DFT-PBEsol run on PtW₈ [I4/mmm, #139] finished: V/N = 16 Å³/atom
DFT (r2SCAN) run on Ca2ZnO3 [Immm] finished: V/N = 12 Å³/atom
rev-vdW-DF2 run on As2SSe2 [R-3m] finished: V/N = 22 Å³/atom
DFT (r2SCAN) run on Al₃As₂N [Imm2, #44] finished: V/N = 18 Å³/atom
EAM (force field) run on CuNiZr₄ [I422, #97] finished: V/N = 18 Å³/atom
PET-OMat-S (machine-learned potential) run on CoPd₂Sc₄Zn [R3̄m, #166] finished: V/N = 18 Å³/atom
rev-vdW-DF2 run on Ge4Se3Te [Pm], -1.6% uniaxial strain along [010] finished: V/N = 25 Å³/atom
rVV10 run on ReS₆Se₂Ta₃ [Imm2, #44], -3% biaxial strain in the (010) plane finished: V/N = 19 Å³/atom
DFT-PBEsol run on AlLuMn [Imma, #74] finished: V/N = 17 Å³/atom
DFT (LDA) run on Ge₂SSe₂Sn [C2, #5] finished: V/N = 22 Å³/atom
TM run on CrRh₂ [I4/mmm, #139] finished: V/N = 13 Å³/atom
PET-OMat-S (machine-learned potential) run on MoAu2 [Cmcm] finished: V/N = 17 Å³/atom
PBEsol+D3(BJ) run on BaO [P63mc] finished: V/N = 23 Å³/atom
hybrid DFT (HSE06) run on MoP [P6₃/mmc, #194] finished: V/N = 14 Å³/atom [observed: MoP (P-6m2): volume = 14.35 Å³/atom (diffraction)]
rigid-ion Morse (force field) run on BaNiO₂ [Cmcm, #63], +0.8% biaxial strain in the (100) plane (remark: doubtful: it relaxed to a cell whose proportions differ from the given one's by over 8%) finished: V/N = 17 Å³/atom [observed: unstrained BaNiO2 (Cmcm): volume = 15.58 Å³/atom (diffraction)]
hybrid DFT (HSE06) run on Ag₂AuNi₃Pd₃Sn₆ [R3, #146], +2% biaxial strain in the (10-10) plane finished: V/N = 18 Å³/atom
rVV10 run on C₈H₁₄O₄ [P1, #1] finished: V/N = 8 Å³/atom [observed: volume = 8.53 Å³/atom (296 K, diffraction)]
MACE-MPA-0 (machine-learned potential) run on CFe₂RuZn [P4/mmm, #123] finished: V/N = 12 Å³/atom
rMS-RPBEl run on Fe2NiZnC [P4/mmm], spins parallel (remark: doubtful) finished: V/N = 11 Å³/atom
DFT (LDA) run on BiF₃ [P6₃/mmc, #194] finished: V/N = 12 Å³/atom [observed: BiF3 (Fm-3m): volume = 12.09 Å³/atom (295 K, diffraction)]
r2SCAN+SOC run on LaNiO3 [R-3c], +2.4% uniaxial strain along [1-100] finished: V/N = 11 Å³/atom [observed: unstrained LaNiO3 (R-3c): volume = 11.25 Å³/atom (diffraction)]
DFT-PBEsol run on BC₃Os₂ [Fmm2, #42] finished: V/N = 10 Å³/atom
DFT (r2SCAN) run on GeNbPt [Pnma, #62] finished: V/N = 16 Å³/atom
r2SCAN+SOC run on BiCuSn [R3̄m, #166], at 1.5 GPa finished: V/N = 24 Å³/atom